C10H7N3S2 (P21/m): theory against experiment

Volume
- calculated, r2SCAN+rVV10: 11.28 Å³/atom
- experiment: 11.91 Å³/atom (diffraction)